At the r2SCAN+rVV10 level, a (001)-oriented surface of monoclinic InMg2AgSe4 (Cm, #8) shows an E_surf of 0.5 J m⁻².
In experiments on Ca2CdAs2 (Cmc21), the band gap is 1.0 eV (UV/vis absorption). According to HSE06, Ca2CdAs2 (Cmc21) has a computed Eg^dir of 1.57 eV and a computed band-gap energy (incl. SOC) of 1.51 eV.
At the r2SCAN level, orthorhombic magnesium tellurite (MgTeO3) (Pbca, #61) shows a bulk elastic modulus of 57 GPa.
According to r2SCAN+rVV10, monoclinic SnZnSbP (Cc, #9) has a net magnetic moment μ of 0.0 μ_B/atom.
According to r2SCAN, trigonal Zn3MgO4 (P3m1, #156) has a ΔEf of -1.9 eV per atom.
According to r2SCAN, Mn8H5 (P-3m1) has a theoretical density of 6.04 g/cc, a decomposition energy (negative if stable) of 28 meV/atom, an atomization energy per atom of 2.90 eV per atom and a density of states at the Fermi energy of 0.40 per eV per atom.
According to r2SCAN, Nd2Ga2Se (R-3m) (remark: without scattering by electrons; metallic, and in good metals electrons carry most of the heat; the lattice part leaves out scattering by electrons, so may be too high) has a r2SCAN phonon thermal conductivity in the a direction at room temperature from Boltzmann transport theory of 11.22 W/m-K, a r2SCAN lattice thermal conductivity κL in the b direction at room temperature from the phonon Boltzmann equation of 11.22 W/m-K, a c-axis κ_lat at room temperature from first-principles Boltzmann transport (r²SCAN) of 7.54 W/m-K, an isotopically pure average lattice thermal conductivity at room temperature (r2SCAN, BTE) of 10.54 W/m-K and a largest principal value of the r2SCAN BTE lattice thermal conductivity tensor at room temperature of 11.22 W/m-K.
According to Boltzmann equation in r2SCAN, LaAgOTe (P4/nmm) has a ratio of coherence conductivity κc to total lattice thermal conductivity κL at room temperature (BTE with the r2SCAN functional) of 9.90 %, a κL anisotropy (max/min) at room temperature from the r²SCAN phonon BTE of 2.55, a lattice thermal conductivity along the least conductive direction at room temperature (BTE, r2SCAN) of 0.67 W/m-K, a mode-averaged phonon linewidth normalized by frequency at room temperature with the r2SCAN meta-GGA of 7.2 % and a mean κ_lat at room temperature obtained by solving the phonon Boltzmann equation with r2SCAN force constants of 1.37 W/m-K.
At the G₀W₀@r2SCAN level, tetragonal Zn2Y5Sb (I4/mcm, #140) (start: r²SCAN) shows a quasiparticle renormalization factor Z at EF from G₀W₀ on top of r²SCAN of 0.67, a G0W0 band narrowing at the Fermi level (r2SCAN starting point) of 2 % and an occupied band width W_occ (G0W0 starting from r²SCAN) of 6.02 eV.
Experimentally, SrNb2O6 (P21/c) has a band gap of 4.18 eV (powder, UV-vis diffuse reflectance absorption edge). According to HSE06, orthorhombic strontium metaniobate (SrNb2O6) (C2221, #20) has a computed Eg^dir of 4.51 eV and a computed band-gap energy (incl. SOC) of 4.43 eV.
At the linear response in r2SCAN level, orthorhombic Ti4BN2 (Cmcm, #63) shows a total EPC strength of 0.31.
In experiments on Mo3S4 (R-3), the density is 5.2 g/cm³ (X-ray density from lattice parameters). According to r2SCAN, Mo3S4 (R-3) has a theoretical density of 5.11 g/cc, a decomposition energy (negative if stable) of 51 meV/atom, an atomization energy per atom of 4.89 eV per atom and a density of states at the Fermi energy of 0.58 per eV per atom.